Ho2Os2Si3Zr (space group Cmcm, orthorhombic) by r²SCAN (remark: 4f moments left out) => net magnetic moment 0.00 μB/atom
CrO15Re2Ta2 (space group C2, monoclinic) by r²SCAN+rVV10 => net magnetic moment 0.00 μB/atom
MgBeH4 (space group Pnma) by r²SCAN => net magnetic moment 0.00 μB/atom
La2N4ThY (space group R-3m, rhombohedral) by r²SCAN => net magnetic moment 0.00 μB/atom
BiO5V (space group C2/c, monoclinic) by r²SCAN+U => net magnetic moment 0.00 μB/atom
K2SnTe4Zr (space group P2/c, monoclinic) by r²SCAN+rVV10 => net magnetic moment 0.00 μB/atom
AgAu5In2Pd10Sn2 (space group C2/m, monoclinic) by r²SCAN => net magnetic moment 0.00 μB/atom
InGa(PO4)2 (space group C2/m) by r²SCAN => net magnetic moment 0.00 μB/atom
Cs3Hf4N8O8Sc8 (space group R-3m, rhombohedral) by r²SCAN+rVV10 => net magnetic moment 0.00 μB/atom
As2NiTa (space group Pnma, orthorhombic) by r²SCAN => net magnetic moment 0.00 μB/atom
MgMn3Mo4O16 (space group P2, monoclinic) by r²SCAN+U => net magnetic moment 0.21 μB/atom
orthorhombic perovskite O3RuSr by r²SCAN => net magnetic moment 0.00 μB/atom; vs experimental value: net moment = 0.324 μB/atom (roughly, extrapolated to 0 K, by SQUID magnetometry, on a single crystal)
Li2Nb4O11 (space group C2/c, monoclinic) by HSE => net magnetic moment 0.00 μB/atom
AuInTe2 (space group R-3m, rhombohedral) by r²SCAN => net magnetic moment 0.00 μB/atom
NbO-type MoN by r²SCAN => net magnetic moment 0.00 μB/atom
ZrTe (space group R-3m) by r²SCAN => net magnetic moment 0.04 μB/atom
Ir3Os (space group P63/mmc, hexagonal) by r²SCAN => net magnetic moment 0.00 μB/atom
Y3O3BrF2 (space group P-3m1) by r²SCAN+rVV10 => net magnetic moment 0.00 μB/atom
Hf9Pd8Sn7 (space group F-43m) by r²SCAN => net magnetic moment 0.00 μB/atom
CaO28Si8TcY6 (space group P1, triclinic) by r²SCAN (remark: the magnetic order is undecided) => net magnetic moment 0.07 μB/atom
Lu2ReRu3 (space group P63/mmc, hexagonal) by r²SCAN => net magnetic moment 0.00 μB/atom
Ga5HfN7Zn (space group P1, triclinic) by r²SCAN => net magnetic moment 0.00 μB/atom
Ru3Zn (space group Pbcm, orthorhombic) by r²SCAN => net magnetic moment 0.00 μB/atom
As2HfSr (space group R-3m, rhombohedral) by r²SCAN+rVV10 => net magnetic moment 0.00 μB/atom
Ba6Mg2MnThMo2O18 (space group Immm) by r²SCAN => net magnetic moment 0.00 μB/atom
Na2Ga2SiSe6 (space group I4/mcm) by r²SCAN+rVV10 => net magnetic moment 0.00 μB/atom
O6RaSr2 (space group C2/c, monoclinic) by r²SCAN => net magnetic moment 0.00 μB/atom
MgO6V2 (space group C2/c, monoclinic) by r²SCAN+U => net magnetic moment 0.00 μB/atom
CsLiSe4W (space group I-4, tetragonal) by r²SCAN+rVV10 => net magnetic moment 0.00 μB/atom
CsNdTeSe (space group R3m) by r²SCAN (remark: 4f moments left out) => net magnetic moment 0.00 μB/atom
Ru3Sb (space group P63/mmc, hexagonal) by r²SCAN => net magnetic moment 0.37 μB/atom
Cs2Ge3Pt (space group P-62m, hexagonal) by r²SCAN+rVV10 => net magnetic moment 0.00 μB/atom